CuAg3O2 (space group C2/m); HSEsol; cell volume per atom 14.5 Å³ per atom
SnPb5Si2 (space group I-4); AM05; density of electronic states g(E) within roughly 0.4 eV on either side of the Fermi level 0.204 states/eV per atom
BaCdPt2Ga (space group I-4m2); SevenNet-l3i5 (machine-learned potential); wavenumber of the lowest-lying optical phonon at the Brillouin zone centre (negative if imaginary) 42.81 cm^-1
ordered Ga0.8Al0.2As0.4P0.6 (space group Imm2, orthorhombic); DFT-LDA; electron band mass 0.30 m_e
nickel(II) telluride (space group R3m, rhombohedral); HSEsol; calculated electronic band gap 0.00 eV
Rh2MoMg (space group P4/mmm, tetragonal); GGA-PBEsol; density of electronic states g(E) within roughly 0.2 eV on either side of the Fermi level 0.698 states/eV per atom; G_Hill 98.91 GPa; modulus of elasticity (Hill average) 250.7 GPa; elastic stiffness constant C11 358.5 GPa; elastic stiffness constant C12 85.45 GPa; elastic stiffness constant C13 132.4 GPa
Au2PtBa3P3 (space group R32, rhombohedral); SCAN+rVV10; density of electronic states g(E) within roughly 0.2 eV on either side of the Fermi level 0.154 states/eV per atom
Al2VF4 (space group I4/mmm, tetragonal), using the VTl2F4 cell parameters; MACE-MPA-0 (machine-learned potential); wavenumber of the lowest-lying optical phonon at the Brillouin zone centre (negative if imaginary) -153.6 cm^-1
Ca2PtPd (space group Fm-3m); r2SCAN meta-GGA; formation enthalpy -0.82 eV per atom
orthorhombic ZnSiN2 (space group Pna21), +5.4% shear strain between [001] and [100]; HSE06 hybrid DFT; calculated electronic band gap 4.78 eV
ordered CsMgAs0.5Sb0.5 (space group P4mm, tetragonal); r2SCAN meta-GGA; formation enthalpy -0.77 eV per atom
Sb2GaP3 (space group R3, rhombohedral); HSE06 hybrid DFT (remark: without LO-TO splitting); top zone-centre optical mode 310 cm^-1
Rb2KPdCl6 (space group I4/m); GGA-PBEsol; elastic stiffness constant C33 40.75 GPa; elastic stiffness constant C44 2.79 GPa; maximum zone-centre phonon frequency ω_max of the modelled cell 323.4 cm^-1; Poisson's ratio (Voigt–Reuss–Hill average) 0.367; polycrystalline longitudinal sound velocity 3.046 km/s; isotropic aggregate VS 1.396 km/s
ordered Cd0.25Hg0.25Zn0.5S (space group R3m, rhombohedral); GGA-PBEsol; electron band mass 0.10 m_e
CuLuO2 (space group R-3m, rhombohedral), ε_biax = +1% in the (10-10) plane; MACE-MPA-0 (machine-learned potential); wavenumber of the lowest-lying optical phonon at the Brillouin zone centre (negative if imaginary) 104.1 cm^-1
Ti3VNiZn (space group Imm2); BEEF-vdW; density of electronic states g(E) within roughly 0.4 eV on either side of the Fermi level 1.072 states/eV per atom
Sc5Y3Sr4O16 (space group Pm, monoclinic); r2SCAN+D3(BJ)-ATM; average electronic part of the relative permittivity 4.065; polarization-averaged long-wavelength refractive index 2.016
Sn3HfS4Se4 (space group P3m1, trigonal); SevenNet-0 (machine-learned potential) (remark: doubtful: it includes the strain energy of another functional's geometry); formation enthalpy -0.63 eV per atom
Li2MgPbSe4 (space group I-4); HSE06 hybrid DFT; cell volume per atom 26.5 Å³ per atom
SnCaSr2Te2Se2 (space group P2/m, monoclinic); WC; formation enthalpy -1.44 eV per atom
CdZn4O5 (space group R3m), +2% biaxial strain in the (0001) plane; r2SCAN meta-GGA (remark: without LO-TO splitting); top zone-centre optical mode 567 cm^-1
ordered In0.6Al0.4P0.6As0.4 (space group R3m, rhombohedral), at a pressure of 1.5 GPa; GGA-PBEsol; cell volume per atom 23.8 Å³ per atom
antiperovskite AlTi3C, +2.25% uniaxial deformation along [110]; optB88-vdW; wavenumber of the lowest-lying optical phonon at the Brillouin zone centre (negative if imaginary) 201.6 cm^-1
NiPtS4 (space group P2/m, monoclinic); vdW-DF-cx (remark: doubtful: it relaxed to a cell whose proportions differ from the given one's by over 8%); density of electronic states g(E) within roughly 0.2 eV on either side of the Fermi level 0.384 states/eV per atom
Cs2Al2As2S (space group C2/m); B3LYP; wavenumber of the lowest-lying optical phonon at the Brillouin zone centre (negative if imaginary) 44.59 cm^-1
ordered In0.5Al0.5P0.75As0.25 (space group R3m, rhombohedral), using the In2Ga2P3As cell parameters; DFT-LDA; calculated electronic band gap 0.68 eV
In3Zn3Co3Zr2Hf (space group Imm2, orthorhombic), ε_biax = +1% in the (001) plane; GGA-PBEsol; ΔE vs. the undeformed cell 0.996 meV atom⁻¹; half-trace of the in-plane stress tensor (compression negative) 1.029 GPa
bromine pentafluoride (space group Cmc21, orthorhombic), at a pressure of 4.5 GPa; r2SCAN+D3(BJ)-ATM; cell volume per atom 12.5 Å³ per atom
Pb3C2Ge (space group Cm, monoclinic); DFT-LDA; cell volume per atom 20.6 Å³ per atom
titanium (space group P6/mmm, hexagonal), +1.5% uniaxial deformation along [0001]; GGA-PBEsol; cell volume per atom 16.6 Å³ per atom; vs measured: unstrained Ti (P63/mmc): volume = 17.66 Å³/atom (diffraction)
Cs5AuO2Te (space group P4/mmm); GAM; bulk modulus K 16 GPa
BaAlIn3 (space group I4mm); WC; cell volume per atom 27.4 Å³ per atom